Computed values

MgTe2O5 (space group Pbcn) by PBE0 => cell parameter a 7.304 Å, lattice parameter b 10.729 Å, unit cell dimension c 5.973 Å [experiment: a = 7.239, b = 10.658, c = 5.988 Å (295 K, diffraction, on the paper's own axes)]
triclinic copper tungstate by optB86b-vdW => K_0 110 GPa [experiment: bulk modulus = 139 GPa (triclinic cuproscheelite, high-pressure powder x-ray diffraction)]
diiron arsenide (space group P4/nmm) by optB86b-vdW => effective isotropic shear modulus μ 39.7 GPa, isotropic Young's modulus 110 GPa, ν_iso 0.383, C11 204 GPa, C12 96.8 GPa, C13 137 GPa
potassium red bronze (Mo3KO9) by vdW-DF-cx => magnetization M 0.0 μB per atom